Calculated properties

| compound | symmetry | case | functional | remark | result | expt. |
|---|---|---|---|---|---|---|
| IrRu | P4/mmm | - | DFT (PBEsol) | - | D(E) averaged from about 0.2 eV below to about 0.2 eV above EF 0.892 states/eV per atom; average band velocity magnitude at EF 7.045 10⁵ m/s | - |
| GeSiSn₂ | Pmm2 | under biaxial strain of -0.5% in the (001) plane | DFT-LDA | - | D(E) averaged from about 0.2 eV below to about 0.2 eV above EF 0.059 states/eV per atom; elastic strain energy 0.484 meV per atom; mean in-plane normal stress in the tension-positive convention -0.497 GPa | - |
| FeNi | Pm3̄m | - | DFT (PBEsol) | - | magnetic moment 1.73 μB per atom | Fe0.5Ni0.5 (alloy, Fm-3m): saturation moment per atom = 1.56 μB (single crystal, 300 K, disordered, volume magnetization) |
| MgO | Fm-3m | - | DFT-LDA | - | mean atomic volume 9.0 Å3/atom | volume = 9.28 Å³/atom (77 K, diffraction) |
| As₂GaIn₂Sb | Cm | - | DFT (PBE) | - | calculated electronic band gap 0.00 eV | - |
| SeTeZn₂ | P4̄m2 | - | DFT (PBEsol) | - | E_form -0.51 eV/atom | - |
| AsGa₂P | Ima2 | - | DFT-LDA | - | ΔE vs. P4̄m2 order 0.759 meV per atom | - |
| CuGaS₂ | P3m1 | - | WC | doubtful: it includes the strain energy of another functional's geometry | E_form -0.51 eV/atom | - |
| KBe3CoF9 | P-6c2 | - | PBE+U | - | E_form -3.27 eV/atom | - |
| Zr3N2O3 | Cmcm | -0.5% uniaxial strain along [001] | PBE0@PBE | - | calculated lowest direct bandgap 5.238 eV | - |
| BiInN2 | R-3m | - | DFT (PBE) | - | Hill-averaged shear modulus GH 66.02 GPa; E_Hill 170.7 GPa; C11 229.6 GPa; C12 96.53 GPa; C13 84.80 GPa; C33 245.3 GPa | - |
| CaS₈Ti₄ | R3̄m | uniaxial strain ε = +2% along [112̄0] | DFT (PBE) | - | average lateral strain -0.472 % | - |